Simulation summary

r2SCAN meta-GGA gives CaZnF5 (space group C2/c) a volume of 14.2 Å³ per atom.
r2SCAN meta-GGA gives KScSnF6 (space group P3) a volume of 16.0 Å³ per atom.
r2SCAN meta-GGA predicts that alpha-ThSi2-type LaGe2 (space group I41/amd) has a volume of 24.1 Å³ per atom.
r2SCAN meta-GGA gives RbPbO2 (space group P-1) a volume of 19.7 Å³ per atom.
r2SCAN meta-GGA gives La2Ti3O9 (space group P63/m) a volume of 15.8 Å³ per atom.
r2SCAN meta-GGA gives CaRh2Ga2 (space group P4/nmm) a volume of 18.1 Å³ per atom.
r2SCAN meta-GGA predicts that Ba2TmO3Cl (space group P4/nmm) has a volume of 20.0 Å³ per atom.
r2SCAN+rVV10 predicts that NaBaAuSnS4 (space group I-4) has a volume of 25.1 Å³ per atom.
r2SCAN meta-GGA gives SrCu2Si (space group P63/mmc) a volume of 19.5 Å³ per atom.
r2SCAN meta-GGA gives CaCu3Ga4 (space group P4/mmm) a volume of 16.8 Å³ per atom.
r2SCAN+rVV10 predicts that RbDySnCl6 (space group P312) has a volume of 33.2 Å³ per atom.
r2SCAN+rVV10 predicts that La8Sn3Sb3 (space group C2) has a volume of 33.0 Å³ per atom.
r2SCAN meta-GGA gives MgAu8Al2 (space group C2/m) a volume of 16.9 Å³ per atom.
r2SCAN meta-GGA gives TiTaIn2 (space group P4/mmm) a volume of 19.2 Å³ per atom.
r2SCAN meta-GGA predicts that K2Ga3 (space group I4/mmm) has a volume of 27.3 Å³ per atom.
r2SCAN meta-GGA predicts that La4NiGa (space group P21/m) has a volume of 30.0 Å³ per atom.
Experimentally, C4H9ClN2 (C2/c) has a volume of 9.49 Å³/atom (293 K, diffraction). r2SCAN+rVV10 predicts that C4H9ClN2 (space group C2/c) has a volume of 9.0 Å³ per atom.
r2SCAN meta-GGA predicts that HfNbSi (space group Pnma) has a volume of 17.6 Å³ per atom.
r2SCAN+rVV10 gives BaNiUSe3 (space group Cmcm) a volume of 25.1 Å³ per atom.
r2SCAN meta-GGA gives SrNiOS (space group P4/nmm) a volume of 17.2 Å³ per atom.
r2SCAN meta-GGA gives Sc6Fe2Pd (space group Immm) a volume of 19.8 Å³ per atom.
In the lab, Pb8O3(B2O5)(BO3)2 (Aea2) shows a volume of 15.97 Å³/atom (296 K, diffraction). r2SCAN meta-GGA predicts that Pb8O3(B2O5)(BO3)2 (space group Aea2) has a volume of 16.4 Å³ per atom.
r2SCAN meta-GGA predicts that ScTi2Ir2 (space group Cmcm) has a volume of 16.0 Å³ per atom.
r2SCAN+rVV10 predicts that W(BO3)2 (space group C2/m) has a volume of 11.8 Å³ per atom.
r2SCAN+rVV10 gives C8H7Br2NO (space group P21/c) a volume of 11.2 Å³ per atom.
r2SCAN+U predicts that Tl3Cu2CrF9 (space group C2/m) has a volume of 14.6 Å³ per atom.
r2SCAN+U gives Ba2Cu(AsO4)2 (space group P-1) a volume of 15.3 Å³ per atom.
r2SCAN+rVV10 predicts that Rb2PdI2Cl2 (space group Pmm2) has a volume of 37.2 Å³ per atom.
r2SCAN meta-GGA gives AcPd4Cd (space group F-43m) a volume of 19.4 Å³ per atom.
r2SCAN meta-GGA gives Hf2ZrNi2AuZn3 (space group Amm2) a volume of 16.1 Å³ per atom.
r2SCAN meta-GGA predicts that Pa5CN4 (space group Immm) has a volume of 15.4 Å³ per atom.
r2SCAN meta-GGA gives TiCoIn (space group P-62m) a volume of 15.8 Å³ per atom.